vacancy-ordered double perovskite Cs2TiBr6: calculated and measured properties

Lattice constant a: calculated: HSE06 10.96 Å; r²SCAN 10.82 Å | experiment: 10.57 Å (K2PtCl6 type, X-ray powder diffraction)
Formation energy: calculated: r²SCAN -1.759 eV/atom; rev-vdW-DF2 -1.586 eV/atom; PET-OMat-S+D3(BJ) (machine-learned potential) -1.812 eV/atom; TM -1.79 eV/atom; HSEsol -1.698 eV/atom; PBEsol -1.69 eV/atom; HSE06 -1.736 eV/atom; PBE -1.544 eV/atom; r2SCAN+rVV10 -1.766 eV/atom | experiment: -1553 kJ/mol, or -1.788 eV/atom (formation enthalpy)
Band gap: calculated: HSEsol 2.75 eV; TM 1.65 eV; MS-PBEl 2.06 eV; an optimally tuned hybrid with spin-orbit coupling 4.00 eV; GW (G0W0 from r2SCAN) 3.67 eV; DD-r2SCANH 3.99 eV; HSE06 2.71 eV; PBE 1.61 eV; evGW0 4.48 eV; PBEsol 1.51 eV; rev-vdW-DF2 1.47 eV; r²SCAN 1.85 eV; SCAN 1.84 eV; LDA 1.44 eV | experiment: 1.9 eV (optical gap, powder, diffuse reflectance)